antimony (Sb) [Im-3m, no. 229] | rev-vdW-DF2 (remark: doubtful) | density of states within about 0.4 eV of the Fermi energy: 0.607 states/eV per atom
Sn4S2SeTe [Pm, no. 6] | rev-vdW-DF2 | theoretical density: 5.607 g/cm³ | avg. NN distance rNN: 2.728 Å | a: 4.566 Å | unit-cell parameter b: 4.168 Å | c lattice constant: 23.21 Å | β (conventional cell): 90.50 degrees
wurtzite cadmium telluride | Stillinger-Weber (force field) | atomic volume: 34.0 Å3/atom; vs measured: CdTe (F-43m): volume = 34.01 Å³/atom (diffraction)
Ti2BiLuO6 [P4/mmm, no. 123], at 2 GPa | LDA | volumetric strain: -0.973 %
Ta3CN2 [Imm2] | PET-OMat-S (machine-learned potential) | atomic volume: 11.7 Å3/atom
hexagonal delafossite CuScO2, (10-10) in-plane biaxial strain of -1.2% | PBEsol (remark: without LO-TO splitting) | highest phonon wavenumber at q = 0 (without LO–TO splitting): 766 cm-1
NbTaNa2O6 [P4mm, no. 99] | r2SCAN | calculated band gap Eg: 2.13 eV
Pt2SnS6 [P-31m, no. 162], (0001) in-plane biaxial strain of -2% | PBE+D3(BJ) (remark: doubtful) | hole effective mass (harmonic mean over directions): 0.933 m₀
Al5GaN6 [P3m1, no. 156] | GW (G₀W₀@PBE) | calculated band gap Eg: 4.98 eV
CuPbCs2Br6 [Fm-3m, no. 225] | r2SCAN | E_form: -1.40 eV atom⁻¹
BiSnSbTe4, two-dimensional structure | PBE | hole effective mass (harmonic mean over directions): 0.458 m₀
Ni2Fe [Fd-3m, no. 227] | PBE | total magnetic moment per atom: 1.39 μ_B/atom; vs measured: Ni2Fe (alloy, Fm-3m): saturation moment per atom = 1.444 μB (2 K, SQUID)
PbCr3 [Pm-3n, no. 223] | PBEsol (remark: doubtful) | bulk modulus B0: 203 GPa
Sn3Mg [P6_3/mmc, no. 194] | PBEsol (remark: without LO-TO splitting) | highest phonon wavenumber at q = 0 (without LO–TO splitting): 163 cm-1
AlIn3P2Sb2 [Amm2, no. 38] | PBE | E_form: -0.16 eV atom⁻¹
AlTlPAs [R3m, no. 160] | PBEsol | atomic volume: 24.9 Å3/atom
PtPdGeSi [P21/m] | PBEsol | density of states within about 0.2 eV of the Fermi energy: 0.263 states/eV per atom
SnHfO4 [Cmmm, no. 65] | PBEsol | hole effective mass (harmonic mean over directions): 1.652 m₀
NiMnPtPdCo2Fe2 [R3m, no. 160] | MACE-MPA-0 (machine-learned potential) | atomic volume: 12.9 Å3/atom
Ge2Si [C2/m, no. 12], (010) in-plane biaxial strain of -0.5% | PET-OMAD-S (machine-learned potential) | atomic volume: 21.6 Å3/atom
Al4PAs3 [I-42m] | PET-OMAD-S (machine-learned potential) (remark: without LO-TO splitting) | highest phonon wavenumber at q = 0 (without LO–TO splitting): 400 cm-1
MnNaP [P4/nmm, no. 129] | PBE | total magnetic moment per atom: 0.46 μ_B/atom
monoclinic YLiO2, uniaxially strained by -3.6% along [010] | PBEsol | longest Y bond length in the first coordination shell: 2.333 Å | avg. transverse strain εT: 1.396 %
FeCr3Si4 [R3, no. 146] | MACE-MPA-0 (machine-learned potential) (remark: without LO-TO splitting) | highest phonon wavenumber at q = 0 (without LO–TO splitting): 429 cm-1